* CoNiO2 in R-3m: DFT-PBE V/N 9.3 A^3/atom
* InGa3Al2N6 in Cm, +1% uniaxial strain along [100]: DFT-PBEsol V/N 11.8 A^3/atom
* Co2Pt3PdNi2 in Pmm2, under biaxial strain of -1% in the (100) plane: EAM (force field) V/N 12.7 A^3/atom
* AlGa3N2Sb2 in Cm: rev-vdW-DF2 V/N 18.7 A^3/atom
* NbF5 in I4/m: PET-OMat-S+D3(BJ) (machine-learned potential) V/N 14.9 A^3/atom; vs experimental value: NbF5 (C2/m): volume 14.72 Å³/atom (diffraction)
* PtAu2 in Cmcm: PET-OMat-S (machine-learned potential) V/N 17.1 A^3/atom
* ZrPtSe4 in P2/m, at 1.5 GPa: optB88-vdW V/N 23.1 A^3/atom
* β-TeO3: PET-OMat-S (machine-learned potential) V/N 12.2 A^3/atom; vs experimental value: volume 11.27 Å³/atom (diffraction)
* half-Heusler ScPdSb: r²SCAN+rVV10 V/N 21.1 A^3/atom
* K in Im-3m: DFT-PBE (remark: doubtful) V/N 73.6 A^3/atom; vs experimental value: volume 72.23 Å³/atom (78 K, diffraction)
* Hg2SnSe4 in I-4, under biaxial strain of -3% in the (001) plane: DFT (LDA) V/N 26.1 A^3/atom; vs experimental value: unstrained Hg2SnSe4 (I-4): volume 27.55 Å³/atom (diffraction)
* MgZn3O4 in P3m1, under biaxial strain of -1% in the (11-20) plane: DFT-PBEsol V/N 11.8 A^3/atom
* AlTaO4 in Cmmm: WC V/N 10.4 A^3/atom; vs experimental value: AlTaO4 (C2/m): volume 11.73 Å³/atom (diffraction)
* GaAlO3 in R3: PET-OMAD-S (machine-learned potential) V/N 9.1 A^3/atom
* A15 V3Ge, +0.75% uniaxial strain parallel to [001]: DFT-PBE V/N 13.5 A^3/atom; vs experimental value: unstrained V3Ge (Pm-3n): volume 13.65 Å³/atom (diffraction)
* Mn5S4Se in R3m: MACE-MPA-0 (machine-learned potential) V/N 23.6 A^3/atom